First-principles data

Formula; Space group; Case; Theory; Remark; Result; experimental value
AlBN2; R3m, #160; -; PBE; -; "lattice constant a 2.866 Å; lattice constant c 14.06 Å; density 3.276 g/cm³; mean distance to the nearest neighbour 1.650 Å"; -
ordered Sc0.875In0.125N; C2/m, #12; -1% biaxial strain in the (010) plane; PBE; -; electron effective mass 0.28 electron masses; -
ordered Cd0.5Zn0.5O; Cm, #8; -; PET-OMat-S+D3(BJ) (machine-learned potential); -; volume 14.2 Å³ per atom; -
alpha-quartz BeF2; P3121; -; PBEsol; doubtful; volume 11.5 Å³ per atom; volume 11.21 Å³/atom (100 K, diffraction)
VNb4ZrN6; P3m1, #156; -; PBE; -; density of states within about 0.4 eV of the Fermi level 0.535 states/eV per atom; -
MnW; Cmm2, #35; -; LDA; -; magnetic moment 0.55 μB per atom; -
LaLu3O6; P3m1; -; PBE; -; hole mass (harmonic mean over directions) 1.256 m_e; -
In2GaAlO6; R3; +3% shear strain between [11-20] and [1-100]; PBEsol; -; "energy relative to the unstrained cell 2.769 meV/atom; shear stress 2.717 GPa"; -
CdZnSeS; Pmm2; -3% biaxial strain in the (001) plane, other dimensions held; MACE-MPA-0 (machine-learned potential); -; "energy relative to the unstrained cell 16.73 meV/atom; mean in-plane stress, positive in tension -3.885 GPa"; -
CSi3; P-4m2; -; PET-OMAD-S (machine-learned potential); -; volume 14.6 Å³ per atom; -
Re2W; Fmmm, #69; -; r2SCAN; -; volume 15.2 Å³ per atom; -
BiMgK; P4/nmm, #129; -; PW91; -; "elastic constant C33 32.11 GPa; elastic constant C44 9.74 GPa; Poisson's ratio (Hill average) 0.241; longitudinal speed of sound in a polycrystal 2.951 km/s; transverse speed of sound in a polycrystal 1.725 km/s; elastic Debye temperature 174.9 K"; Debye temperature 212 K (single crystal, calorimetric, T^3 term of heat capacity)
ordered Sn0.5Ge0.5S2; P-3m1, #164; -; rev-vdW-DF2; -; "lattice constant a 3.563 Å; lattice constant c 11.68 Å; density 4.135 g/cm³; mean distance to the nearest neighbour 2.515 Å; shortest distance from S to its first shell of neighbours 2.470 Å; longest distance from S to its first shell of neighbours 2.561 Å"; -
ordered W0.5Mo0.5O3; -; ultrathin sheet; LDA; doubtful; ionization energy 9.02 eV; -
2H-SiC; P6_3mc, #186; started as wurtzite; PBE+D3; -; volume 10.4 Å³ per atom; volume 10.34 Å³/atom (diffraction)
delafossite AlAuO2; R-3m, #166; -; r2SCAN; doubtful; hole mass (harmonic mean over directions) 0.470 m_e; -
WGaAl5O12; P1, #1; on the lattice of Al5InWO12; PBEsol; -; calculated band gap 2.87 eV; -
Cr3B4; Immm; -; r²SCAN+rVV10; -; density of states within about 0.2 eV of the Fermi level 0.609 states/eV per atom; -
GaAlAsSb; P3m1; -; PBE; without LO-TO splitting; highest zone-center phonon 312 cm⁻¹; -
GeZnO2; P4mm, #99; -; r²SCAN+rVV10; doubtful; electron effective mass 0.54 electron masses; -
ZnAgLuP2; P3m1, #156; -; PBEsol; doubtful; static dielectric constant 31.4; -
Zn3In3Lu2; Pmm2, #25; -; PET-OMAD-S (machine-learned potential); -; "shear modulus (Hill average) 25.98 GPa; Young's modulus (Hill average) 69.03 GPa"; -
NbVN2; P3m1, #156; at 10 GPa; LDA; -; calculated band gap 0.00 eV; -
AgBF4; Cmcm, #63; -; PBE0@PBE; -; calculated smallest direct gap 6.248 eV; -